Compound  Symmetry  Functional  Remark  Atomic volume [Å³ per atom]  experiment
B3AlP2As2  Cm  DFT (PBEsol)  -  14.6  -
SrCaPbSnO6  Cm  PBE+D3(BJ)  -  14.0  -
Pb5S4Se  I4/mmm  PET-OMAD-S (machine-learned potential)  -  26.3  -
SrCu2B2O6  I4/mcm  MACE-MPA-0 (machine-learned potential)  not the ground state  13.0  volume = 12.25 Å³/atom (diffraction)
cadmium monoxide  P4_2/mnm  r²SCAN+rVV10  -  16.7  CdO (Fm-3m): volume = 12.95 Å³/atom (diffraction)
TaSn2GeO8  I-42m  MACE-MPA-0 (machine-learned potential)  -  11.4  -
Sn3PbSe3S  P4/mmm  r²SCAN+SOC  -  26.9  -
red copper oxide  Pn-3m  PBEsol+D3  -  12.4  volume = 12.97 Å³/atom (diffraction)
Ca12N4AsP3  Pm  PET-MAD-S 1.6 (machine-learned potential)  -  20.9  -
GeSi3O8  P2/m  SevenNet-l3i5+D3(BJ) (machine-learned potential)  -  8.3  -
orthorhombic sodium metatantalate  Pnma  PET-OMAD-S (machine-learned potential)  -  11.8  volume = 12.54 Å³/atom (diffraction)
iron tetraboride  Pnnm  DFT (PBEsol)  -  7.1  volume = 7.28 Å³/atom (diffraction)
tetragonal barium metatitanate  -  DFT (PBE)  -  13.6  volume = 12.86 Å³/atom (diffraction)
L12 Ag3Au  -  r²SCAN+rVV10  -  17.0  -
Cs2GeF6  Fm-3m  DFT (PBE)  -  21.5  volume = 20.18 Å³/atom (diffraction)
Fe2NiGaN  P4/mmm  PET-OMat-S (machine-learned potential)  -  10.9  -